Calculations on rhombohedral TaAlCSi (space group R3m) (constrained to the HfTaCSi lattice) with r²SCAN yield a calculated E_gap of 0.00 eV.
Calculations on monoclinic TiTaZr₂Si₄ (space group Pm) with PBEsol yield a shortest Zr–neighbor distance in the first coordination shell of 2.668 Å and a largest Zr–ligand distance in the first coordination shell of 2.914 Å.
With PBEsol, we obtain for rocksalt BaSe (remark: without LO-TO splitting) a highest phonon wavenumber at q = 0 (without LO–TO splitting) of 108 cm⁻¹. Experiment gives BaSe (Fm-3m) a highest zone-centre phonon of 100 cm⁻¹ (infrared reflection TO mode).
Calculations on hexagonal TiO₂ (space group P6₄22) (biaxially strained by -1% in the (0001) plane) with LDA yield an effective mass of electrons of 1.12 m_e. In experiments on unstrained TiO2 (anatase, I41/amd), the electron mass is 1 m_e (single crystal).
With WC, we obtain for a sheet of ScSbSeTe2 (remark: doubtful) a conduction band minimum below the vacuum level of 5.01 eV.
Calculations on trigonal ordered Ga₀.₅Al₀.₅P (space group P3m1) with PBEsol yield a volume per atom of 20.3 A^3/atom.
Calculations on M'-YTaO4 (space group P2/c) (+2% biaxial strain in the (010) plane, other dimensions held) with PBE yield a mean NN distance of 2.006 Å, a shortest Y–neighbor distance in the first coordination shell of 2.328 Å and a largest Y–ligand distance in the first coordination shell of 2.666 Å.
With PBEsol, we obtain for monoclinic Nb₂HfCN₂ (space group C2/c) a density ρ of 10.16 g cm⁻³, a mean NN distance of 2.181 Å, a length of lattice vector a of 5.410 Å, a lattice constant b of 9.534 Å, a cell parameter along the c axis of 5.418 Å and a cell angle beta (conventional cell) of 109.0 °.
With rev-vdW-DF2, we obtain for tetragonal LiI (space group I4/mmm) a density ρ of 3.503 g cm⁻³, a mean NN distance of 2.826 Å, a length of lattice vector a of 4.097 Å, a cell parameter along the c axis of 15.12 Å and an average I-site bond length (5 nearest neighbors) of 2.915 Å. Measurements on LiI (Fm-3m) find a density of 4.01 g/cm³ (initial density of shock-compression sample).
Calculations on NaV2O5 (space group Pmmn) with r²SCAN yield a largest local spin magnetic moment μ_spin of 0.582 μB.
Calculations on cubic AlNaCs₂F₆ (space group Fm3̄m) (constrained to the Cs₂NaFeF₆ lattice) with LDA yield a Voigt-Reuss-Hill Poisson ratio ν_VRH of 0.305, a speed of sound (longitudinal, polycrystalline) of 3.889 km s⁻¹, an isotropic aggregate VS of 2.058 km s⁻¹ and an elastic Debye temperature θD of 276.2 K.
With PBE, we obtain for rhombohedral Al₂YLaO₆ (space group R32) an effective mass of electrons of 1.30 m_e.
Calculations on wurtzite HgS (space group P63mc) (on the lattice of CdS) with PET-OMAD-S (machine-learned potential) yield a bulk modulus K of 65 GPa. When unstrained HgS (phase not stated) is measured, the bulk modulus is 68.6 GPa.
Calculations on trigonal SnPb₂S₃ (space group P3̄m1) with r²SCAN yield a bulk modulus K of 58 GPa.
With r²SCAN, we obtain for tetragonal ordered Hf₀.₂₅Ti₀.₂₅Zr₀.₅O₂ (space group P4̄2m) (remark: doubtful) an effective mass of electrons of 2.04 m_e.
With PBEsol, we obtain for tetragonal WHfO₅ (space group I4mm) a density ρ of 5.472 g cm⁻³, a mean NN distance of 1.867 Å, a length of lattice vector a of 5.279 Å, a cell parameter along the c axis of 9.634 Å and an average Hf-site bond length (5 nearest neighbors) of 2.000 Å.
Calculations on CeB6 (space group Pm-3m) with PBE yield a Hill-averaged shear modulus GH of 118.5 GPa, a VRH-averaged elastic modulus E of 288.8 GPa, an elastic constant C11 of 482.6 GPa, an elastic constant C12 of 15.13 GPa, an elastic constant C44 of 72.44 GPa and a largest local spin magnetic moment μ_spin of 0.687 μB. In experiments on it, the C11 is 473 GPa (CsCl-type), the C12 is 19 GPa (CsCl-type), the C44 is 78 GPa (experiment of Nakamura et al. 1994) and the ordered moment is 0.7 μB (CaB6 type, for Ce, 1.3 K).
Calculations on trigonal Ga₂InP₃ (space group P3m1) (biaxially strained by +1.5% in the (0001) plane) with GW (G₀W₀@LDA) yield a calculated E_gap of 1.53 eV.
With GFN1-xTB (tight binding), we obtain for trigonal Nb₃WS₇Se (space group P3m1) (under 1.5 GPa pressure) a D(E) averaged from about 0.4 eV below to about 0.4 eV above EF of 0.765 states/eV per atom.
With PBE, we obtain for Li2ScTa (space group Pmm2) (+0.75% uniaxial strain along [100]) (remark: doubtful: the average over energy may be far from the value at the Fermi level itself, and can even change the other way) a D(E) averaged from about 0.2 eV below to about 0.2 eV above EF of 0.739 states/eV per atom.
Calculations on monoclinic Sn₃PbO₄ (space group Cm) (under 0.5 GPa pressure) with rev-vdW-DF2 yield a hole effective mass (harmonic mean over directions) of 1.128 m_e.
With r²SCAN, we obtain for rhombohedral Zr₃Ge₃N₈ (space group R3) (biaxially strained by -2% in the (0001) plane) a volume per atom of 12.4 A^3/atom.
Calculations on rhombohedral ordered In₀.₅Ga₀.₅N (space group R3̄m) with PBE yield a volume per atom of 11.4 A^3/atom.
Calculations on PtCo2Si6 (space group Immm) with PBE yield a D(E) averaged from about 0.2 eV below to about 0.2 eV above EF of 0.301 states/eV per atom.
With LDA, we obtain for HfN (space group P63/mmc) an elastic constant C33 of 603.6 GPa, an elastic constant C44 of 140.1 GPa, a Voigt-Reuss-Hill Poisson ratio ν_VRH of 0.249, a speed of sound (longitudinal, polycrystalline) of 6.118 km s⁻¹, an isotropic aggregate VS of 3.536 km s⁻¹ and an elastic Debye temperature θD of 523.4 K. In the lab, HfN (B1, Fm-3m) shows a Debye temperature of 421 K (calorimetric, computed per mole of metal atoms, not per mole of all atoms, low-temperature specific heat). In the lab, HfN (cubic, Fm-3m) shows a Poisson's ratio of 0.25.
Calculations on LiPd2FeO4 (space group C2/m) (+1% biaxial strain in the (010) plane) with PBEsol yield a volume per atom of 10.3 A^3/atom.
With PBEsol, we obtain for trigonal ordered Sn₀.₈₇₅Si₀.₁₂₅ (space group P3m1) a ΔHf of 0.07 eV atom⁻¹.
With rigid-ion Morse (force field), we obtain for rhombohedral Zr₇Sr₂O₁₆ (space group R3̄) a volume per atom of 13.1 A^3/atom.
Calculations on In8P7As (space group Cm) (-1% biaxial strain in the (010) plane) with r²SCAN yield a volume per atom of 25.7 A^3/atom.
Calculations on tetragonal ordered BaZr₀.₅Ti₀.₅O₃ (space group P4mm) with PBE yield a length of lattice vector a of 5.797 Å, a cell parameter along the c axis of 4.235 Å, a density ρ of 5.946 g cm⁻³ and a mean NN distance of 2.153 Å.
Calculations on NaCl-type GdN ((001) plane strained biaxially by -4.5%, remaining dimensions unchanged) with PBEsol yield a mean NN distance of 2.352 Å, a shortest N–neighbor distance in the first coordination shell of 2.352 Å and a largest N–ligand distance in the first coordination shell of 2.462 Å.
With GFN1-xTB (tight binding), we obtain for rhombohedral ordered W₀.₅Mo₀.₅S₂ (space group R3m) (remark: doubtful: it relaxed to a cell whose proportions differ from the given one's by over 8%) a volume per atom of 17.2 A^3/atom.